[r2SCAN+D3(BJ)-ATM] ordered K₀.₅Na₀.₅NbO₃ (space group R3m, #160): mean electron effective mass = 0.74 m_e
[PBEsol+DMFT] diruthenium trisilicide (space group I4/mmm, #139), on the lattice of Ru2Al3: largest lasting moment of a d shell in the paramagnet = 0.228 μB, largest instantaneous moment of a d shell = 1.449 μB, mass enhancement of the quasiparticles = 1.275
[HISS] BaB2ZrS3O3 (space group P1): calculated band gap = 3.90 eV
[r²SCAN] Ca₄Cu₃AuGa₂ (space group Cm, #8), -1% biaxial strain in the (001) plane: lattice constant a = 6.875 Å, lattice constant b = 8.879 Å, lattice constant c = 6.984 Å, density = 5.488 g/cm³, mean distance to the nearest neighbour = 2.721 Å, shortest distance from Au to its first shell of neighbours = 2.642 Å
[HSEsol] Ba₂AuCu (space group R3m, #160): density of states within about 0.2 eV of the Fermi level = 0.506 states/eV per atom, mean Fermi velocity = 3.744 10⁵ m/s, shear modulus (Hill average) = 8.39 GPa, Young's modulus (Hill average) = 22.01 GPa, elastic constant C11 = 46.85 GPa, elastic constant C12 = 20.69 GPa
[BLYP] W₂Ta (space group Cmmm, #65) (remark: doubtful: it includes the strain energy of another functional's geometry): formation energy = -0.07 eV/atom
[HISS+SOC] In5P4Sb (space group Imm2), -3.6% biaxial strain in the (100) plane, other dimensions held: calculated smallest direct gap = 1.551 eV, energy relative to the unstrained cell = 39.06 meV/atom, mean in-plane stress, positive in tension = -6.972 GPa
[PET-OMAD-S (machine-learned potential)] Na4AuBr2Cl (space group P2/m): formation energy = -1.24 eV/atom
[LDA] Cu2STe (space group P-4m2), +0.8% biaxial strain in the (100) plane: density of states within about 0.2 eV of the Fermi level = 0.637 states/eV per atom, mean Fermi velocity = 4.630 10⁵ m/s, energy relative to the unstrained cell = 0.701 meV/atom, mean in-plane stress, positive in tension = 0.510 GPa
[GGA-PBEsol] Ge₃CO₈ (space group C2, #5) (remark: without LO-TO splitting): highest zone-center phonon frequency = 1046 cm-1
[LDA] ScAgTe₂ (space group R3m, #160): volume = 27.0 Å³/atom
[HLE17] ordered TlCd₀.₅Zn₀.₅F₃ (space group Fm3̄m, #225), on the lattice of Cs2CdZnF6: calculated band gap = 5.18 eV
[GGA-PBEsol] Ag₂PbGeS₂Se₂ (space group C2, #5): formation energy = -0.28 eV/atom
[LDA] Sc₂YN₃ (space group P2₁/m, #11) (remark: doubtful: it includes the strain energy of another functional's geometry): formation energy = -2.20 eV/atom
[TM] MgO (space group P42/mnm): volume = 12.4 Å³/atom; vs experiment: MgO (Fm-3m): volume = 9.34 Å³/atom (diffraction)
[GGA-PBEsol] Hf₄NiAl (space group I422, #97): resistivity times mean free path, ρλ (in the basal plane) = 21.36 10⁻¹⁶ Ω m², resistivity times mean free path, ρλ (along c) = 12.29 10⁻¹⁶ Ω m², Poisson's ratio (Hill average) = 0.414, longitudinal speed of sound in a polycrystal = 3.636 km/s, transverse speed of sound in a polycrystal = 1.390 km/s, elastic Debye temperature = 177.8 K
[LDA] Zr₄VWN₆ (space group C2/m, #12) (remark: not the ground state; doubtful: it includes the strain energy of another functional's geometry): energy of mixing from Zr2VN3 and Zr2WN3 in the Immm structure = -12.66 meV/atom
[r²SCAN] L21 TiCo₂Sn (remark: without LO-TO splitting): highest zone-center phonon frequency = 232 cm-1
[GGA-PBEsol] Cs2AlF5 (space group P4/mmm): volume = 20.4 Å³/atom; vs experiment: Cs2AlF5 (Pmn21): volume = 19.29 Å³/atom (295 K, diffraction)
[GGA-PBEsol] Sr₈CoIrAu₂ (space group I4/mmm, #139): density of states within about 0.4 eV of the Fermi level = 0.770 states/eV per atom, shear modulus (Hill average) = 11.01 GPa, Young's modulus (Hill average) = 29.33 GPa, highest zone-centre vibration of the computed cell = 150.7 cm⁻¹, energy of mixing from Sr4IrAu and Sr4CoAu in the P4/mmm structure = -0.454 meV/atom, Poisson's ratio (Hill average) = 0.332
[PBEsol+D3(BJ)] ordered In₀.₅Ga₀.₂₅Al₀.₂₅Sb₀.₂₅P₀.₇₅ (space group P1, #1): mean electron effective mass = 0.08 m_e
[r²SCAN] Hf₂In₂N (space group R3̄m, #166), at 4 GPa: lattice constant a = 3.213 Å, lattice constant c = 30.33 Å, density = 11.04 g/cm³, mean distance to the nearest neighbour = 2.459 Å, shortest distance from N to its first shell of neighbours = 2.235 Å, longest distance from N to its first shell of neighbours = 2.235 Å
[GGA-PBEsol] RbHgBiBr₃Cl₃ (space group P1, #1): bulk modulus = 9 GPa
[GGA-PBEsol] CaLaGaSi (space group Amm2, #38): Poisson's ratio (Hill average) = 0.242, longitudinal speed of sound in a polycrystal = 4.779 km/s, transverse speed of sound in a polycrystal = 2.787 km/s, elastic Debye temperature = 314.5 K